{"compound": "GaAl3N4", "space_group": "P-43m", "system": "biaxial ε∥ = -1%, (001) plane", "method": "HSE06@PBE", "calculated direct band gap [eV]": 4.633, "measured": "Al0.75Ga0.25N (alloy, wurtzite, P63mc): band gap = 5.25 eV (film, 300 K, deep-UV photoluminescence)"}
{"compound": "calcium-ferrite-type CaCo2O4", "method": "HSE03", "calculated direct band gap [eV]": 3.341}